Calculated properties

B1 PbSe ((001) biaxial strain, ε = +2%) was studied in revTPSS (remark: without LO-TO splitting), where its highest phonon wavenumber at q = 0 (without LO–TO splitting) equals 61 cm^-1. Measurements on unstrained PbSe (Fm-3m) find a zone-centre TO phonon of 44 cm⁻¹ (300 K).

Au1 Cu2 (space group P-3m1, no. 164) was studied in revPBE, where its volume equals 14.8 A^3/atom.

Within DFT (PBE), As1 B1 (space group P6$_3$/mmc, no. 194) is found to have a volume of 12.6 A^3/atom. When As1 B1 (F-43m) is measured, the volume is 13.63 Å³/atom (diffraction).

Within revPBE, cubic perovskite LaFeO$_3$ (at 6 GPa) is found to have a mean density of states in a window of roughly ±0.2 eV centred on E$_F$ of 0.461 states/eV per atom and a spin polarisation near the Fermi level of -55.47 %.

Within DFT (r2SCAN), Ge1 Sb1 (space group Fm-3m, no. 225) ((001) biaxial strain, ε = +1%) is found to have a volume of 24.5 A^3/atom.

Ba2 O6 Ti1 Zr1 (space group Amm2, no. 38) (ε = +1% along [100], all other strain components zero) was studied in PET-MAD-S 1.6 (machine-learned potential), where its strain-induced change in total energy equals 1.186 meV atom⁻¹ and its stress along the uniaxial loading direction (positive for tension) equals 2.697 GPa.

O6 Sn1 Sr2 Ti1 (space group P4/mmm, no. 123) (at 3 GPa) was studied in rigid-ion Morse (force field) (remark: without LO-TO splitting), where its highest phonon wavenumber at q = 0 (without LO–TO splitting) equals 814 cm^-1.

Within DFT (PBE), Ba2 O6 Sn1 Zr1 (space group P4/mmm, no. 123) ((001) biaxial strain, ε = +1.2%) is found to have a unit-cell parameter a of 4.264 Å, a lattice constant c of 8.300 Å, a density of 6.389 g/cm³, a nearest-neighbor distance averaged over all atoms of 2.270 Å, a shortest bond length from Sn to its first coordination sphere of 2.057 Å and a d$_{max}$ from Sn to its first coordination shell of 2.132 Å.

NiCu7 (space group C2/m) (+2.4% biaxial strain in the (001) plane) was studied in DFT (PBE), where its mean density of states in a window of roughly ±0.2 eV centred on E$_F$ equals 0.374 states/eV per atom.

Within DFT (PBE), Fe1 Ni1 O2 (space group P4/mmm, no. 123) is found to have a density of 6.323 g/cm³ and a nearest-neighbor distance averaged over all atoms of 2.091 Å.

Within DFT (PBEsol), BaCdF2Cl2 (space group R-3m) is found to have a density of 4.164 g/cm³ and a unit-cell parameter a of 4.968 Å.

Within DFT-LDA, Sr2TaHfO6 (space group P4/mmm) (at 5 GPa) is found to have a mean density of states in a window of roughly ±0.2 eV centred on E$_F$ of 0.198 states/eV per atom.

N4 Si3 (space group I-43d, no. 220) (at the lattice parameters of Ge$_3$N$_4$) was studied in DFT (PBE) (remark: without LO-TO splitting), where its highest phonon wavenumber at q = 0 (without LO–TO splitting) equals 715 cm^-1. As measured, unstrained N4 Si3 (P63/m) has a highest zone-centre phonon of 1047 cm⁻¹ (Raman).

Ca2ZrTiO6 (space group P4mm) was studied in GW (G0W0 from PBE), where its computed E$_g$ (direct) equals 4.990 eV.

Within DFT (PBE), O3 W1 (space group Pm-3m, no. 221) (under uniaxial strain of -3% in the [110] direction) is found to have a density of 6.937 g/cm³, a nearest-neighbor distance averaged over all atoms of 1.907 Å, a shortest bond length from O to its first coordination sphere of 1.904 Å, a d$_{max}$ from O to its first coordination shell of 1.915 Å and an average strain perpendicular to the loading direction of 1.021 %. In experiments on unstrained O3 W1 (P21/c), the density is 7.16 g/cm³.

PtCu2Co2 (space group R3m) was studied in EAM (force field), where its B$_0$ equals 151 GPa.

As1 I1 Mo1 (space group Pnma, no. 62) (at 2 GPa) was studied in PBE+D3(BJ), where its computed energy gap equals 0.00 eV.

C1 Nb2 Si1 (space group Pmmn, no. 59) was studied in PET-OMAD-S (machine-learned potential), where its volume equals 13.9 A^3/atom.

Within DFT (PBEsol), C4 Ge3 Si1 (space group P-43m, no. 215) is found to have a unit-cell parameter a of 4.511 Å, a density of 5.319 g/cm³, a nearest-neighbor distance averaged over all atoms of 1.927 Å, a shortest bond length from C to its first coordination sphere of 1.900 Å and a d$_{max}$ from C to its first coordination shell of 1.972 Å.

Zr2TiS3Se3 (space group P3m1) was studied in optB88-vdW (remark: doubtful: the gap is so narrow that the bands may be inverted), where its hole effective mass m$_h$* harmonically averaged over directions equals 0.181 mₑ.

Fe3 In1 O6 (space group R3, no. 146) was studied in r2SCAN+rVV10, where its net spin moment equals 0.50 μB/atom.

Within DFT (PBE), C2 Cr1 Mo1 (space group R-3m, no. 166) is found to have a net spin moment of 0.43 μB/atom.

Within DFT (PBEsol), In1 N6 Sc5 (space group C2/m, no. 12) (remark: doubtful) is found to have a static ε$_r$ of 48.0.

Within r2SCAN+D3(BJ)-ATM, kappa-Al$_2$O$_3$ (+2% biaxial strain parallel to (001), zero out-of-plane strain) is found to have a computed E$_g$ (direct) of 5.614 eV. Measurements on unstrained Al2O3 (α (sapphire), R-3c) find a band gap of 8.8 eV.